BaHgO₂ in R-3m, #166, -0.5% biaxial strain in the (0001) plane / GW (G0W0@PBE) / calculated direct band gap: 4.460 eV
KH in Fm-3m / GW (G0W0@PBE) / calculated direct band gap: 6.110 eV
2H-SnS₂ in P-3m1, #164, -0.5% biaxial strain in the (0001) plane / PBE0@PBE / calculated direct band gap: 3.415 eV; vs experiment: unstrained SnS2 (P-3m1): smallest direct gap = 2.88 eV (optical measurement)
Cd₂SSe in P-4m2, #115, +1% uniaxial strain along [001] / HSE06@PBE / calculated direct band gap: 1.612 eV
B1 CaO / r²SCAN / calculated direct band gap: 4.563 eV; vs experiment: smallest direct gap = 6.88 eV (NaCl structure, 2 K, at X)
cubic InP in F-43m, #216, at 4 GPa / RPBE / calculated direct band gap: 1.141 eV; vs experiment: InP (zincblende, F-43m) at ambient pressure: band gap = 1.34 eV (300 K, direct)
MgZnO₂ in P3m1, #156 / RPBE / calculated direct band gap: 1.910 eV; vs experiment: MgZnO2 (alloy, P63mc): band gap = 4.5 eV (film)
zinc blende ZnS, -1.2% biaxial strain in the (001) plane / HSE06@PBE / calculated direct band gap: 3.430 eV; vs experiment: unstrained ZnS (F-43m): band gap = 3.7 eV (295 K, optical transmission)
Ge2Si in I41/amd, +1% biaxial strain in the (001) plane / GGA-PBEsol / calculated direct band gap: 0.420 eV
InGaP₂ in P3m1, #156, +3.6% uniaxial strain along [0001] / GGA-PBEsol / calculated direct band gap: 0.402 eV; vs experiment: unstrained Ga0.5In0.5P (alloy, F-43m): band gap = 1.98 eV
wurtzite GaN, +1.6% biaxial strain in the (11-20) plane / PBE+D3 / calculated direct band gap: 1.539 eV; vs experiment: unstrained GaN (P63mc): band gap = 3.3 eV (298 K)
rock-salt LiCl in Fm-3m / GW (G0W0@PBE) / calculated direct band gap: 9.168 eV; vs experiment: band gap = 9.33 eV
ScInAlN₃ in P3m1, #156, +2% uniaxial strain along [0001] / GW (G0W0@PBEsol) / calculated direct band gap: 3.392 eV
β-NaN₃ / r2SCAN+rVV10 / calculated direct band gap: 4.822 eV
cristobalite-type BPO4 in I-4, +1% biaxial strain in the (110) plane / PBEsol+D3 / calculated direct band gap: 7.908 eV
B3 AlSb, +1.5% biaxial strain in the (001) plane, other dimensions held / PBE0 / calculated direct band gap: 2.741 eV; vs experiment: unstrained AlSb (zincblende, F-43m): smallest direct gap = 2.4 eV
alpha-MgH2 in P42/mnm, at 2.5 GPa / GGA-PBEsol / calculated direct band gap: 4.520 eV
SrMg₂N₂ in P-3m1, #164, -0.8% uniaxial strain along [11-20] / HSE06@PBE / calculated direct band gap: 2.987 eV
YAuO₂ in P6₃/mmc, #194 / GW (G0W0@PBE) / calculated direct band gap: 3.699 eV
NaTlO2 in R-3m / DFT-LDA / calculated direct band gap: 0.818 eV
wurtzite ZnO in P6₃mc, #186, +3.6% biaxial strain in the (0001) plane / HSE06@PBE / calculated direct band gap: 2.568 eV; vs experiment: unstrained ZnO (wurtzite, P63mc): band gap = 3.37 eV
HfSiC₂ in R3m, #160, on the lattice of TiSiC2 / GLLB-SC / calculated direct band gap: 2.400 eV
rock-salt NaCl in Fm-3m / HSE06@PBE / calculated direct band gap: 6.473 eV; vs experiment: band gap = 9.0 eV
zinc-blende ZnSe in F-43m / GGA-PBEsol / calculated direct band gap: 1.242 eV; vs experiment: band gap = 2.8 eV (0 K)